DFT results

crystal  space group  system  method  remark  result  measured
BeCl2  P-3m1  -  PBE+D3(BJ)  doubtful  unit-cell edge length c 5.754 angstrom  -
Mg2Cu3Au  R-3m  -  LDA  doubtful  unit-cell edge length c 12.81 angstrom  -
HfW2MoN4  P-3m1  -1.5% equibiaxial strain in (10-10)  r²SCAN  -  unit-cell edge length c 11.42 angstrom; density 14.12 g/cm^3; mean nearest-neighbour distance 2.182 angstrom; minimum first-shell distance around Hf 2.238 angstrom; distance from hafnium to the furthest atom in its first coordination sphere 2.245 angstrom; perpendicular strain ε_⊥ along the (10-10) normal 1.240 %  -
YSc2InN4  I4/mmm  +1.5% uniaxial strain along [100]  GGA-PBEsol  -  unit-cell edge length c 9.174 angstrom; density 5.806 g/cm^3; mean nearest-neighbour distance 2.292 angstrom; minimum first-shell distance around Sc 2.292 angstrom; distance from scandium to the furthest atom in its first coordination sphere 2.355 angstrom; average transverse strain -0.345 %  -
SiO2  I-4m2  -1.5% equibiaxial strain in (100)  GGA-PBEsol  -  unit-cell edge length c 11.99 angstrom; density 1.601 g/cm^3; mean nearest-neighbour distance 1.617 angstrom; minimum first-shell distance around Si 1.611 angstrom; distance from silicon to the furthest atom in its first coordination sphere 1.633 angstrom; perpendicular strain ε_⊥ along the (100) normal 1.213 %  unstrained SiO2 (hexagonal): density = 2650 kg/m³ (298 K)
CuSnO2  P4mm  -  PBE+D3(BJ)  doubtful  unit-cell edge length c 4.241 angstrom  -
tetragonal perovskite PbTiO3  -  +1% equibiaxial strain in (110)  GGA-PBEsol  doubtful  unit-cell edge length c 4.301 angstrom  unstrained PbTiO3 (tetragonal perovskite, P4mm): a = 3.902, c = 4.143 Å
L10 NiFe  P4/mmm  -1.5% equibiaxial strain in (100)  GGA-PBEsol  -  unit-cell edge length c 3.480 angstrom; density 9.034 g/cm^3; mean nearest-neighbour distance 2.430 angstrom; minimum first-shell distance around Ni 2.430 angstrom; distance from nickel to the furthest atom in its first coordination sphere 2.489 angstrom; perpendicular strain ε_⊥ along the (100) normal 0.901 %  unstrained NiFe (tetrataenite, P4/mmm): density = 8.275 g/cm³ (calculated from cell); unstrained NiFe (tetrataenite, tetraauricupride type, P4/mmm): a = 2.533, c = 3.582 Å (primitive tetragonal cell, Z=1)
Cs2SnICl5  I4mm  +3% equibiaxial strain in (100)  GGA-PBE  -  unit-cell edge length c 10.98 angstrom; density 3.277 g/cm^3; mean nearest-neighbour distance 2.841 angstrom; minimum first-shell distance around Cl 2.470 angstrom; distance from chlorine to the furthest atom in its first coordination sphere 2.492 angstrom; perpendicular strain ε_⊥ along the (100) normal -1.731 %  -
BaPbS2  R-3m  [11-20] axis strained uniaxially by -3%  GGA-PBEsol  -  unit-cell edge length c 21.45 angstrom; density 5.936 g/cm^3; mean nearest-neighbour distance 3.024 angstrom; minimum first-shell distance around Pb 2.995 angstrom; distance from lead to the furthest atom in its first coordination sphere 3.025 angstrom; average transverse strain 0.963 %  -
La2Pd4Ga3Al3  P6/mmm  +1% biaxial strain in the (10-10) plane  GGA-PBEsol  -  unit-cell edge length c 8.563 angstrom; density 7.530 g/cm^3; mean nearest-neighbour distance 2.708 angstrom; minimum first-shell distance around Al 2.588 angstrom; distance from aluminum to the furthest atom in its first coordination sphere 2.743 angstrom; perpendicular strain ε_⊥ along the (10-10) normal -0.850 %  -
AlCu  R-3m  +0.5% equibiaxial strain in (10-10)  GGA-PBE  -  unit-cell edge length c 25.10 angstrom; density 5.341 g/cm^3; mean nearest-neighbour distance 2.571 angstrom; minimum first-shell distance around Al 2.571 angstrom; distance from aluminum to the furthest atom in its first coordination sphere 2.844 angstrom; perpendicular strain ε_⊥ along the (10-10) normal -0.626 %  unstrained AlCu (η, C2/m): density = 5.31 g/cm³
PbSnTe2  P4/mmm  +1.5% uniaxial strain along [100]  GGA-PBEsol  -  unit-cell edge length c 6.370 angstrom; density 7.424 g/cm^3; mean nearest-neighbour distance 3.185 angstrom; minimum first-shell distance around Sn 3.185 angstrom; distance from tin to the furthest atom in its first coordination sphere 3.195 angstrom; average transverse strain -0.461 %  -
Ga2AlAs3  P3m1  -2.4% biaxial strain in the (10-10) plane  GGA-PBE  -  unit-cell edge length c 9.728 angstrom; density 4.695 g/cm^3; mean nearest-neighbour distance 2.453 angstrom; minimum first-shell distance around Ga 2.454 angstrom; distance from gallium to the furthest atom in its first coordination sphere 2.489 angstrom; perpendicular strain ε_⊥ along the (10-10) normal 1.514 %  -
ordered GaSe0.5S0.5  P-6m2  [11-20] axis strained uniaxially by -2.4%  PBE+D3(BJ)  -  unit-cell edge length c 15.73 angstrom; density 4.556 g/cm^3; mean nearest-neighbour distance 2.406 angstrom; minimum first-shell distance around Ga 2.365 angstrom; distance from gallium to the furthest atom in its first coordination sphere 2.458 angstrom; average transverse strain 0.566 %  -
Ge5Si9  R3m  -3% equibiaxial strain in (10-10)  GGA-PBE  -  unit-cell edge length c 65.39 angstrom; density 3.552 g/cm^3; mean nearest-neighbour distance 2.348 angstrom; minimum first-shell distance around Si 2.310 angstrom; distance from silicon to the furthest atom in its first coordination sphere 2.403 angstrom; perpendicular strain ε_⊥ along the (10-10) normal 1.566 %  -
LaGaSc2O6  R3  -1.2% biaxial strain in the (10-10) plane  GGA-PBE  -  unit-cell edge length c 14.06 angstrom; density 5.388 g/cm^3; mean nearest-neighbour distance 2.055 angstrom; minimum first-shell distance around Sc 2.047 angstrom; distance from scandium to the furthest atom in its first coordination sphere 2.196 angstrom; perpendicular strain ε_⊥ along the (10-10) normal 1.018 %  -
ordered RuGe0.75Si0.25  R3  -2% equibiaxial strain in (11-20)  GGA-PBE  -  unit-cell edge length c 8.166 angstrom; density 9.691 g/cm^3; mean nearest-neighbour distance 2.426 angstrom; minimum first-shell distance around Ge 2.434 angstrom; distance from germanium to the furthest atom in its first coordination sphere 3.094 angstrom; perpendicular strain ε_⊥ along the (11-20) normal 1.528 %  -
ZnPtF6  R-3  [11-20] axis strained uniaxially by -1%  GGA-PBEsol  -  unit-cell edge length c 13.78 angstrom; density 6.342 g/cm^3; mean nearest-neighbour distance 1.951 angstrom; minimum first-shell distance around Zn 2.020 angstrom; distance from zinc to the furthest atom in its first coordination sphere 2.023 angstrom  unstrained ZnPtF6 (LiSbF6 type, R-3): a = 4.98, c = 13.83 Å (powder), density = 6.31 g/cm³ (powder)
CuAu-I Ga0.5Al0.5As  -  [100] axis strained uniaxially by -3%  LDA  -  unit-cell edge length c 5.689 angstrom; density 4.694 g/cm^3; mean nearest-neighbour distance 2.411 angstrom; minimum first-shell distance around As 2.409 angstrom; distance from arsenic to the furthest atom in its first coordination sphere 2.431 angstrom; average transverse strain 0.731 %  -
defect chalcopyrite CdGa2Se4  -  -1% equibiaxial strain in (110)  r²SCAN  -  unit-cell edge length c 10.71 angstrom; density 5.227 g/cm^3; mean nearest-neighbour distance 2.449 angstrom; minimum first-shell distance around Cd 2.649 angstrom; distance from cadmium to the furthest atom in its first coordination sphere 2.657 angstrom; perpendicular strain ε_⊥ along the (110) normal 0.691 %  unstrained CdGa2Se4 (defect chalcopyrite, I-4): a = 5.743, c = 10.73 Å (298 K), density = 5.32 g/cm³
InGa4PSb4  R3m  +2% biaxial strain in the (10-10) plane  GGA-PBEsol  -  unit-cell edge length c 53.80 angstrom; density 5.273 g/cm^3; mean nearest-neighbour distance 2.614 angstrom; minimum first-shell distance around In 2.564 angstrom; distance from indium to the furthest atom in its first coordination sphere 2.759 angstrom; perpendicular strain ε_⊥ along the (10-10) normal -1.436 %  -
CaBi2Pb  P4/mmm  [100] axis strained uniaxially by +1%  r²SCAN  -  unit-cell edge length c 4.624 angstrom; density 8.979 g/cm^3; mean nearest-neighbour distance 3.448 angstrom; minimum first-shell distance around Bi 3.448 angstrom; distance from bismuth to the furthest atom in its first coordination sphere 3.648 angstrom; average transverse strain -0.399 %  -
TiCo2Al2  I4mm  [100] axis strained uniaxially by +1%  GGA-PBEsol  -  unit-cell edge length c 15.70 angstrom; density 5.847 g/cm^3; mean nearest-neighbour distance 2.467 angstrom; minimum first-shell distance around Ti 2.510 angstrom; distance from titanium to the furthest atom in its first coordination sphere 2.991 angstrom; average transverse strain -0.356 %  -
CoCu  P-6m2  +1.5% equibiaxial strain in (10-10)  GGA-PBEsol  -  unit-cell edge length c 4.246 angstrom; density 9.106 g/cm^3; mean nearest-neighbour distance 2.448 angstrom; minimum first-shell distance around Co 2.448 angstrom; distance from cobalt to the furthest atom in its first coordination sphere 2.564 angstrom; perpendicular strain ε_⊥ along the (10-10) normal -1.193 %  -
InVO4  I41/a  [110] axis strained uniaxially by -0.75%  GGA-PBEsol  -  unit-cell edge length c 10.92 angstrom; density 5.828 g/cm^3; mean nearest-neighbour distance 1.814 angstrom; minimum first-shell distance around V 1.728 angstrom; distance from vanadium to the furthest atom in its first coordination sphere 1.737 angstrom; average transverse strain 0.326 %  unstrained InVO4 (phase not stated): density = 4.61 g/cm³ (crystalline phase)
RbWP2F  P4/mmm  -  r²SCAN  doubtful  unit-cell edge length c 4.562 angstrom  -
Fe3Co2Mn  P-3m1  +2% biaxial strain in the (10-10) plane  GGA-PBEsol  -  unit-cell edge length c 4.943 angstrom; density 8.372 g/cm^3; mean nearest-neighbour distance 2.408 angstrom; minimum first-shell distance around Co 2.408 angstrom; distance from cobalt to the furthest atom in its first coordination sphere 2.479 angstrom  -
tetragonal perovskite KNbO3  -  [100] axis strained uniaxially by +1%  GGA-PBEsol  -  unit-cell edge length c 4.044 angstrom; density 4.651 g/cm^3; mean nearest-neighbour distance 2.101 angstrom; minimum first-shell distance around K 2.776 angstrom; distance from potassium to the furthest atom in its first coordination sphere 2.916 angstrom; average transverse strain -0.260 %  unstrained KNbO3 (perovskite type): density = 4.62 g/cm³ (X-ray cell volume); unstrained KNbO3 (tetragonal, P4mm): a = 3.997, c = 4.064 Å (phase above 224 C)
IrCo  R-3m  +0.8% uniaxial strain along [11-20]  GGA-PBE  not the ground state  unit-cell edge length c 12.61 angstrom; density 16.07 g/cm^3; mean nearest-neighbour distance 2.605 angstrom; minimum first-shell distance around Co 2.605 angstrom; distance from cobalt to the furthest atom in its first coordination sphere 2.684 angstrom; average transverse strain -0.192 %  -
BaTe3  P-421m  [100] axis strained uniaxially by +2.4%  GGA-PBEsol  -  unit-cell edge length c 4.237 angstrom; density 6.425 g/cm^3; mean nearest-neighbour distance 3.143 angstrom; average transverse strain -0.789 %  unstrained BaTe3 (P-421m): a = 7.915, c = 4.43 Å
layered LiCoO2  -  -1.5% equibiaxial strain in (11-20)  GGA-PBEsol  -  unit-cell edge length c 13.59 angstrom; density 5.265 g/cm^3; mean nearest-neighbour distance 1.929 angstrom; minimum first-shell distance around Co 1.893 angstrom; distance from cobalt to the furthest atom in its first coordination sphere 1.906 angstrom; perpendicular strain ε_⊥ along the (11-20) normal 0.795 %  unstrained LiCoO2 (R-3m): a = 2.816, c = 14.08 Å (powder X-ray diffraction); unstrained LiCoO2 (layered rhombohedral, R-3m): density = 5.05 g/cm³